In$_2$Na$_2$GeSe$_6$ in Cc, geometry optimized at the r²SCAN+rVV10 level by G0W0 and the Wannier-Mott model, for the lowest exciton, which may be dark or indirect (remark: with the binding by the Wannier–Mott model) → calculated optical band gap 2.88 eV; vs lab value: band gap = 2.47 eV (monoclinic)
α-BeBr$_2$ by r2SCAN+D3 → average volume per atom 26 Å^3/atom; vs lab value: volume = 26.77 Å³/atom (diffraction)
SeO2 in P42/mbc by DFT (PBE) → average volume per atom 17 Å^3/atom; vs lab value: volume = 14.58 Å³/atom (139 K, diffraction)
ZrSe$_3$ (zirconium selenide) in P2$_1$/m by DFT (r2SCAN) → average volume per atom 25 Å^3/atom; vs lab value: volume = 23.89 Å³/atom (diffraction)
cubic perovskite TlMnCl3 in Pm-3m by optB88-vdW → stiffness matrix element C33 65.7 GPa, stiffness matrix element C44 17.8 GPa, stiffness matrix element C66 17.8 GPa
Fe3Al2Si3O12 in Ia-3d by LAK → a-axis lattice constant 11.583 Å; vs lab value: a = 11.512 Å (almandine, 100 K)
MnPS3 in C2/m by r2SCANh → calculated band gap 3.0 eV; vs lab value: band gap = 2.94 eV (layered MPS3 structure, 5 K, optical)
Hg$_3$AsS$_4$Cl in P6$_3$mc by r2SCAN0 → calculated band gap 3.2 eV; vs lab value: band gap = 2.41 eV (optical absorption)
Ru2MnGe in Fm-3m by DFT (r2SCAN) → a-axis lattice constant 5.971 Å; vs lab value: a = 5.985 Å (powder)
A15 IrNb$_3$ by DFT (LDA) → average volume per atom 16 Å^3/atom; vs lab value: volume = 16.89 Å³/atom (diffraction)
ordered chalcopyrite SnZnP$_2$ by PBEsol, harmonic, on the crystal relaxed again in that → highest Γ-point phonon frequency including LO-TO splitting 350 cm-1
BiAgP$_2$S$_6$ in P$\bar{1}$ by MS2 (remark: it relaxed far from the starting structure) → a-axis lattice constant 6.438 Å, b lattice parameter 7.404 Å, unit-cell parameter c 9.849 Å, unit cell angle ∠(b, c) 95.01 deg, β 89.61 deg, interaxial angle gamma 97.00 deg; vs lab value: a = 6.383, b = 7.144, c = 9.537 Å (single crystal, 298 K, single-crystal X-ray diffraction, on the paper's own axes)
A15 IrV$_3$, based on the r2SCAN crystal structure by RPA → formation enthalpy -0.5 eV/atom
BaAl$_4$Se$_7$ (barium aluminum selenide) in Pc by DFT (PBEsol) → a-axis lattice constant 7.625 Å, b lattice parameter 6.504 Å, unit-cell parameter c 14.638 Å, β 121.19 deg
rock-salt VO in Fm-3m by DFT (r2SCAN) → atomization energy per atom 5.97 eV/atom; vs lab value: cohesive energy = 1195 kJ/mol (heats of formation)
Ir$_2$S$_3$ (iridium sulfide) in Pbcn by r2SCANh → calculated minimum direct band gap 1.76 eV